Computed values

AM05 run on BiTl2FeO6 (P1), 120° spin spiral finished: largest atomic spin magnetic moment = 3.619 Bohr magnetons, energy relative to the FM-initialized state = -54.25 meV per Fe atom
PBEsol+SOC run on Fe3N8 (R-3m), UUD spin structure finished: largest atomic spin magnetic moment = 1.032 Bohr magnetons, largest absolute orbital contribution to an atom's magnetic moment = 0.050 Bohr magnetons, energy relative to the FM-initialized state = 49.20 meV per Fe atom
DFT-r2SCAN run on Tl2PuCl6 (P-3m1) finished: largest atomic spin magnetic moment = 3.860 Bohr magnetons
DFT-r2SCAN run on Gd3SbO3 (C2/m) (remark: not the ground state) finished: largest atomic spin magnetic moment = 6.918 Bohr magnetons
DFT-HSE06 run on BaGd2NiO5 (Immm) finished: largest atomic spin magnetic moment = 6.850 Bohr magnetons
PBE0 run on MgHgMn2Te4 (R3m) (remark: not the ground state) finished: largest atomic spin magnetic moment = 4.698 Bohr magnetons
DFT-HSE06 run on Mo4GaTe4Se4 (F-43m), +1.5% (001) biaxial strain, out-of-plane dimension fixed finished: largest atomic spin magnetic moment = 0.247 Bohr magnetons
vdW-DF-C09 run on Sr3MgFe2O9 (P-3m1), -4.5% biaxial strain in the (0001) plane, other dimensions held finished: largest atomic spin magnetic moment = 2.079 Bohr magnetons
SCAN run on T-phase BFO, uniaxial [100] strain of +3%, laterally clamped finished: largest atomic spin magnetic moment = 3.957 Bohr magnetons [experiment: unstrained BiFeO3 (R3c): ordered moment 3.8 μB (for Fe, approximate)]
revTPSS run on MoPO4 (Cmcm), at 15 GPa (remark: not the ground state) finished: largest atomic spin magnetic moment = 2.589 Bohr magnetons
SCAN run on rutile manganese dioxide, biaxially strained by +1.5% in the (001) plane finished: largest atomic spin magnetic moment = 2.608 Bohr magnetons [experiment: unstrained MnO2 (P42/mnm): ordered moment 2.34 μB (for Mn)]
SCAN run on HfTi2VO8 (C222), biaxially strained by +0.8% in the (100) plane finished: largest atomic spin magnetic moment = 0.944 Bohr magnetons
DFT-r2SCAN run on CaFeCl5 (C2/c) (remark: not the ground state) finished: largest atomic spin magnetic moment = 4.040 Bohr magnetons
DFT-PBEsol run on NaCl-type uranium antimonide finished: largest atomic spin magnetic moment = 2.244 Bohr magnetons [experiment: ordered moment 2.82 μB (for U, antiferromagnetic)]
HSE06+D3(BJ) run on MnIrO4 (P21), on the lattice of MnCoO4 (remark: doubtful) finished: largest atomic spin magnetic moment = 3.070 Bohr magnetons
r2SCAN+rVV10 run on NaCrHfTe4 (Cm), alternating spin-up and spin-down (001) planes finished: largest atomic spin magnetic moment = 3.310 Bohr magnetons